Computed values

As2GaIn (space group Cm), [010] axis strained uniaxially by +0.8% / PBEsol / lattice constant a 13.74 Å / lattice constant b 4.181 Å / lattice constant c 7.193 Å / density 5.457 g/cm³ / mean distance to the nearest neighbour 2.501 Å / shortest distance from As to its first shell of neighbours 2.449 Å
C4Ta3W (space group R-3m) / PBEsol / lattice constant a 3.123 Å / lattice constant c 30.55 Å / density 14.96 g/cm³ / mean distance to the nearest neighbour 2.200 Å / shortest distance from C to its first shell of neighbours 2.185 Å / longest distance from C to its first shell of neighbours 2.219 Å
PtSn4 (space group Ccce), +0.75% equibiaxial strain in (001) / LDA / lattice constant a 6.425 Å / lattice constant b 11.37 Å / lattice constant c 6.332 Å / density 9.617 g/cm³ / mean distance to the nearest neighbour 2.775 Å / shortest distance from Pt to its first shell of neighbours 2.775 Å [experiment: PtSn4 (Ccce): a = 6.419 Å (298 K, Bond X-ray diffractometry, on the paper's own axes)]
Ge2SeTe (space group R-3m) / PBEsol / lattice constant a 4.059 Å / lattice constant c 19.81 Å / density 6.200 g/cm³ / mean distance to the nearest neighbour 2.836 Å
AsSb3 (space group R-3m), -1.5% equibiaxial strain in (0001) / PBE / lattice constant a 8.384 Å / lattice constant c 11.60 Å / density 6.209 g/cm³ / mean distance to the nearest neighbour 2.750 Å / shortest distance from As to its first shell of neighbours 2.750 Å / longest distance from As to its first shell of neighbours 2.750 Å
3C-SiC (space group F-43m) / PBE / lattice constant a 4.378 Å / density 3.174 g/cm³ / mean distance to the nearest neighbour 1.896 Å / shortest distance from C to its first shell of neighbours 1.896 Å / longest distance from C to its first shell of neighbours 1.896 Å [experiment: a = 4.358 Å (β), density = 3.2 g/cm³ (3C, 300 K)]
monoclinic zirconium(IV) molybdate (space group C2/c), [100] axis strained uniaxially by +1% / PBE / lattice constant a 11.61 Å / lattice constant b 8.032 Å / lattice constant c 7.577 Å / density 4.594 g/cm³ / mean distance to the nearest neighbour 1.842 Å / shortest distance from Zr to its first shell of neighbours 2.141 Å [experiment: ZrMo2O8 (C2/c): a = 11.433, b = 7.935, c = 7.46 Å (single crystal, single-crystal diffraction, on the paper's own axes); unstrained ZrMo2O8 (monoclinic, C2/c): density = 4.771 g/cm³ (powder, X-ray density, X-ray diffraction)]
SnZnSSe (space group P-6m2), at 4 GPa / rev-vdW-DF2 / lattice constant a 3.787 Å / lattice constant c 16.06 Å / density 4.915 g/cm³ / mean distance to the nearest neighbour 2.463 Å / shortest distance from S to its first shell of neighbours 2.214 Å / longest distance from S to its first shell of neighbours 2.214 Å
In2CTe (space group R3m) / PBE / lattice constant a 4.000 Å / lattice constant c 22.04 Å / density 6.023 g/cm³ / mean distance to the nearest neighbour 2.388 Å / shortest distance from Te to its first shell of neighbours 2.825 Å / longest distance from Te to its first shell of neighbours 3.177 Å
GaN4ScY2 (space group R3m) / PBEsol / lattice constant a 3.287 Å / lattice constant c 31.43 Å / density 5.901 g/cm³ / mean distance to the nearest neighbour 2.285 Å
ScTiN2 (space group Pmmn) / PBE / lattice constant a 3.080 Å / lattice constant b 4.382 Å / lattice constant c 6.198 Å / density 4.798 g/cm³ / mean distance to the nearest neighbour 2.150 Å / shortest distance from Sc to its first shell of neighbours 2.192 Å
O6RuSr2Ta (space group P4/mmm), -0.8% equibiaxial strain in (001) / r²SCAN / lattice constant a 3.972 Å / lattice constant c 8.009 Å / density 7.271 g/cm³ / mean distance to the nearest neighbour 2.111 Å / shortest distance from Sr to its first shell of neighbours 2.663 Å / longest distance from Sr to its first shell of neighbours 2.986 Å
InGaAlP3 (space group P3m1), -3% biaxial strain in the (0001) plane / PBE / lattice constant a 3.878 Å / lattice constant c 9.988 Å / density 3.886 g/cm³ / mean distance to the nearest neighbour 2.391 Å / shortest distance from Al to its first shell of neighbours 2.362 Å / longest distance from Al to its first shell of neighbours 2.376 Å
orthorhombic tridymite (silicon(IV) oxide) (space group C222_1), [100] axis strained uniaxially by -1% / PBE / lattice constant a 4.983 Å / lattice constant b 8.900 Å / lattice constant c 8.364 Å / density 2.152 g/cm³ / mean distance to the nearest neighbour 1.621 Å / shortest distance from Si to its first shell of neighbours 1.616 Å [experiment: SiO2 (C2221): a = 5.034, b = 8.755, c = 8.212 Å (diffraction, on the paper's own axes); unstrained SiO2 (α-tridymite, C2221): density = 2.26 g/cm³ (natural mineral)]
Cd3ZnS4 (space group Pm) / PBEsol / lattice constant a 7.010 Å / lattice constant b 4.022 Å / lattice constant c 13.41 Å / density 4.729 g/cm³ / mean distance to the nearest neighbour 2.434 Å / β of the conventional cell 99.68 °
CuNb2Ru (space group P4/mmm) / r²SCAN / lattice constant a 3.008 Å / lattice constant c 6.831 Å / density 9.418 g/cm³ / mean distance to the nearest neighbour 2.723 Å